Computed values

trigonal ordered Sr₀.₅Ca₀.₅O [P-3m1] by r²SCAN → atomic volume 15.3 A^3/atom
tetragonal AgCo₂Hf₂ [P4/mbm] by HSE06 → density of states within about 0.2 eV of the Fermi energy 0.504 states/eV per atom
monoclinic BiSe₃Te [P2₁/m] by PBEsol → density of states within about 0.2 eV of the Fermi energy 0.356 states/eV per atom
hexagonal CoHf₃Sb₂Zr₃ [P-62m] by HSE06 → C33 222.0 GPa, C44 100.1 GPa, ν (Hill average) 0.236, vL (polycrystal) 4.971 km s⁻¹, speed of sound (shear waves, polycrystal) 2.923 km s⁻¹, Debye temperature from elastic wave velocities 351.4 K
orthorhombic InSn₄Sr [Immm] by MACE-MPA-0 (machine-learned potential) → GH 13.07 GPa, Hill-averaged Young's modulus 34.76 GPa, ν (Hill average) 0.330, vL (polycrystal) 2.857 km s⁻¹, speed of sound (shear waves, polycrystal) 1.440 km s⁻¹, Debye temperature from elastic wave velocities 155.1 K
monoclinic ordered Mg₀.₅Cd₀.₅GeAs₂ [C2], ordered, space group C2 by r²SCAN → harmonic mean of the directional hole effective masses 0.126 m0, total energy with respect to the I-4-ordered phase 0.940 meV per atom
hexagonal CaGeHg [P6₃/mmc] by r²SCAN → density of states within about 0.2 eV of the Fermi energy 0.128 states/eV per atom
monoclinic BaO₈P₂Se [C2/m] by MACE-MPA-0 (machine-learned potential) → atomic volume 14.6 A^3/atom
rhombohedral Hf₆NO [R-3] by AM05 → density of states within about 0.4 eV of the Fermi energy 0.557 states/eV per atom
Cu2ZnSiSe4 [Pmn21], at 1.5 GPa by PBEsol → atomic volume 20.4 A^3/atom
HfCoPdIn [P4/nmm] by LDA (remark: doubtful) → total magnetic moment per atom 0.16 μ_B/atom
GeSn8C3 [P3m1] by PET-OMAD-S (machine-learned potential) → atomic volume 22.3 A^3/atom
orthorhombic ordered W₀.₅Mo₀.₅S₂ [Cmm2] by GFN1-xTB (tight binding) (remark: doubtful: it relaxed to a cell whose proportions differ from the given one's by over 8%) → atomic volume 17.4 A^3/atom
CrTe2 [C2/m], spins up-up-down by WC → computed bandgap energy 0.00 eV
orthorhombic BaCu₂S₄Ti [I222], at 3 GPa by HSE06 → unit-cell parameter a 5.980 Å, unit-cell parameter b 7.146 Å, length of lattice vector c 7.995 Å, calculated density 4.283 g/cm3, mean nearest-neighbour distance 2.323 Å, smallest first-neighbour distance of sulfur 2.196 Å
CdAs2 [I4122], -1.6% biaxial strain in the (100) plane by HSE06 → atomic volume 25.2 A^3/atom
triclinic C₈H₂₀Cu₂I₂N₄S₄ [P-1], under biaxial strain of +1.5% in the (010) plane, other dimensions fixed by r²SCAN+D3(BJ) → computed Eg^dir 2.208 eV
Cu3AsS4 [Pm] by r²SCAN-L (remark: doubtful: it includes the strain energy of another functional's geometry) → ΔEf -0.20 eV atom⁻¹ [experiment: Cu3AsS4 (enargite, Pmn21): formation enthalpy = -179 kJ/mol (298.15 K)]
tetragonal Fe₅MnNi₂ [I4/mmm] by MEAM (force field) → atomic volume 11.7 A^3/atom
monoclinic C₂H₁₂F₆N₆Ti [C2/m], (001) biaxial strain, ε = +2.4% by r²SCAN0 → computed Eg^dir 5.742 eV
NbFe2Au8 [C2/m] by HSE06 → computed bandgap energy 0.00 eV
hexagonal N₂SSbZr₄ [P-6m2] by WC → computed bandgap energy 0.00 eV
hexagonal GaHNaSb [P6₃mc] by PBEsol → harmonic mean of the directional hole effective masses 0.150 m0, median of the energy distribution of optical transitions 3.162 eV
cubic AgIn₂Sc [Fm-3m] by SevenNet-l3i5 (machine-learned potential) → C11 68.12 GPa, C12 74.49 GPa, C44 1.11 GPa
trigonal Cd₂MgS₆Zn₃ [P3m1] by TM → computed Eg^dir 1.592 eV
tetragonal As₄W₃ [I4/mmm] by PBEsol (remark: without LO-TO splitting) → highest phonon wavenumber at q = 0 (without LO–TO splitting) 239 cm⁻¹
B2 CuPd by PBEsol → atomic volume 13.0 A^3/atom [experiment: volume = 13.34 Å³/atom (diffraction)]
orthorhombic O₃SnSr [Pnma], [001]–[010] shear strain: +5.4% by PBEsol → harmonic mean of the directional hole effective masses 1.849 m0, elastic strain energy 9.590 meV per atom, tangential stress 4.274 GPa
YAlN2 [C2/m] by PBEsol → harmonic mean of the directional hole effective masses 0.384 m0
monoclinic Fe₂Ir₅RhZr₈ [Cm] by PET-OMat-S (machine-learned potential) → GH 40.14 GPa, Hill-averaged Young's modulus 110.5 GPa, ν (Hill average) 0.377, vL (polycrystal) 4.301 km s⁻¹, speed of sound (shear waves, polycrystal) 1.913 km s⁻¹, Debye temperature from elastic wave velocities 245.1 K
Zr6SiSb2 [P-62m] by r²SCAN → C33 191.9 GPa, C44 72.99 GPa, ν (Hill average) 0.271, vL (polycrystal) 5.497 km s⁻¹, speed of sound (shear waves, polycrystal) 3.082 km s⁻¹, Debye temperature from elastic wave velocities 365.9 K
hexagonal Al₄C₄Si [P6₃mc], uniaxial strain ε = +2% along [0001] by HSE06 → unit-cell parameter a 3.262 Å, length of lattice vector c 22.11 Å, calculated density 3.000 g/cm3, mean nearest-neighbour distance 1.950 Å, smallest first-neighbour distance of aluminum 1.915 Å, distance from Al to its farthest first-shell neighbor 2.237 Å [experiment: unstrained Al4C4Si (hexagonal, P63mc): density = 3.03 g/cm³; unstrained Al4C4Si (hexagonal wurtzite-type Al4C4Si, P63mc): a = 3.281, c = 21.704 Å (single crystal, XRD and TEM)]